We ran r2SCAN on Al4PdPt3 (space group No. 146) and found that its field gradient Vzz (Pt) is -1.20 ×10²¹ V/m² and its field gradient's asymmetry (Pt) is 0.72. When the Ag interstitial in amorphous Si3N4 (⟨…⟩ over sites) is calculated with r2SCAN (remark: the same calculation in HSE06 failed its lab check in oxides; a learned potential made the glass), the transition level above valence band (+3/+2) is -0.75 eV and the transition level above valence band (+3/+1) is -0.61 eV. As measured, Cu3NbSe4 (P-43m) has an optical gap of 2.17 eV (from a Tauc plot for direct transitions, at an unstated temperature, by diffuse reflectance, on a powder). When sulvanite-type Cu3NbSe4 (at the r2SCAN geometry) is calculated with G0W0 from PBE, the calculated band gap is 2.36 eV. We ran r2SCAN with spin–orbit coupling on Cu4MnZn3 (space group No. 166) and found that its orbital moments (spins along c, Mn) is 0.010 μB and its orbital moments (spins along a, Mn) is 0.011 μB. When GaO4VZn (space group No. 12) is calculated with r2SCAN+U shifted to the HSE06 gap, the onset of direct absorption at 10 per μm is 5.39 eV. We ran r2SCAN with HSE06 band edges on Cu-site vanadium in CuOSeY (space group No. 129) (at the allowed chemical potentials that minimize its formation energy) and found that its formation energy with Fermi level at valence band top (charge +4) is 1.46 eV and its formation energy with Fermi level at valence band top (charge +2) is 1.18 eV. When Cs2Hg2NpSe5 (space group No. 13) is calculated with r2SCAN+rVV10, the quadrupole coupling size (Hg) is 358 MHz and the highest NQR line (Hg) is 183 MHz. We ran HSE06 with spin–orbit coupling on AgFSrTe (space group No. 129) and found that its undoped carriers of each sign (900 K) is 1.6e+14 per cm³. We ran r2SCAN+U on EuGeS4Zn (space group No. 70) and found that its Curie temperature is 3.0 K and its Curie Weiss temperature is -3.5 K. When As2MnPd7Te2 (space group No. 139) is calculated with r2SCAN with spin–orbit coupling, the orbital moments (spins along c, Mn) is 0.014 μB and the orbital moments (spins along a, Mn) is 0.012 μB. When electron carriers in NH4Al(CO3)(OH)2 (space group No. 62) is calculated with HSE06 with spin–orbit coupling, the Seebeck coefficient at 300 K (doping 1e+21 per cm³) is -37 μV/K. When In on the W site in AgInO8W2 (space group No. 13) (at the allowed chemical potentials that minimize its formation energy) is calculated with r2SCAN with HSE06 band edges (remark: further charges may be stable), the formation energy with Fermi level at valence band top (charge -1) is 4.82 eV, the formation energy with Fermi level at valence band top (charge -2) is 6.14 eV and the formation energy with Fermi level at valence band top (charge -3) is 8.79 eV.